SOGGA11-X predicts that Ag3CuCl4 (I-42m) has a calculated band gap Eg of 4.19 eV. HSE06 hybrid DFT predicts that orthorhombic TaNbRh2In (Cmcm) has a calculated band gap Eg of 0.00 eV. LDA (VWN) gives Ti2Au3 (C2/m) a calculated band gap Eg of 0.00 eV. TASK predicts that tetragonal GaBAs2 (P-4m2) (at 12 GPa) has a calculated band gap Eg of 0.89 eV. r2SCAN meta-GGA predicts that tetragonal HfTi2Pt4Sb4 (I-42m) has a calculated band gap Eg of 1.03 eV. HSE06 hybrid DFT predicts that rhombohedral ordered K2S0.5Se0.5 (R-3m) has a calculated band gap Eg of 3.18 eV. SOGGA11-X predicts that monoclinic HfS3 (P21/m) (+1.5% uniaxial strain along [010]) has a calculated band gap Eg of 3.78 eV. In the lab, unstrained HfS3 (ZrSe3 type, P21/m) shows an optical gap of 2.8 eV (optical absorption). GW (G₀W₀@HSE06) gives tetragonal YZnAsO (P4/nmm) (on the lattice of YZnPO) a calculated band gap Eg of 1.96 eV. In experiments on unstrained YZnAsO (P4/nmm), the band gap is 1.9 eV (optical). r2SCAN meta-GGA predicts that monoclinic Cs2ScAlTe4 (C2) (+3% biaxial strain in the (001) plane, other dimensions held) has a calculated band gap Eg of 2.31 eV. GW (G₀W₀@PBE) gives orthorhombic ScZnRhO4 (Imma) (-0.75% biaxial strain in the (100) plane) a calculated band gap Eg of 1.89 eV. r2SCAN+D3(BJ)-ATM predicts that TiO2(B) (+2.25% shear strain between [001] and [010]) has a calculated band gap Eg of 3.19 eV. Experiment gives TiO2 (TiO2 (B), C2/m) a band gap of 3.0 eV (n-type). r2SCAN meta-GGA gives cubic YAlF6 (Fm-3m) (-3% biaxial strain in the (001) plane) a calculated band gap Eg of 8.27 eV.